Simulation summary

Calculations on lanthanum monosilicide (1 0 0) [Cmcm] (11.5 Å slab) with DFT-PBE yield a surface energy per unit area of 1.24 J/m2.
Calculations on ordered AlIn0.5Ga0.5NAs [Cmm2] with MACE-MPA-0 (machine-learned potential) (remark: doubtful: it relaxed to a cell whose proportions differ from the given one's by over 8%) yield an isotropic shear modulus μ (Hill approximation) of 27.41 GPa, a VRH Young's modulus of 74.57 GPa and a frequency of the highest optical mode at Γ in the computed cell of 588.3 cm^-1.
Calculations on a neutral N vacancy (site 4 of 4) in GaSc5N6 [P-6m2] (36-atom cell, from the pure elements) with PET-OMat-S (machine-learned potential) yield a defect formation enthalpy ΔHf of 2.01 eV.
Calculations on GaAlO3 [R32] with GW (G₀W₀@PBE) yield a theoretical band gap of 6.33 eV. In experiments on GaAlO3 (alloy, R-3c), the band gap is 6.45 eV (film, XPS energy-loss onset).